Calculations on ZnS (space group P6_3/mmc) with PET-OMAD-S (machine-learned potential) yield a mean atomic volume of 16.0 A^3/atom. As measured, ZnS (16-layer polytype, P63mc) has a volume of 19.78 Å³/atom (diffraction).

Calculations on CuScS2 (space group P3m1) (uniaxially strained by +1.6% along [0001], zero transverse strain) with PBEsol yield a theoretical minimum direct band gap of 1.488 eV. Experiment gives unstrained CuScS2 (P3m1) a smallest direct gap of 2.3 eV (optical absorption).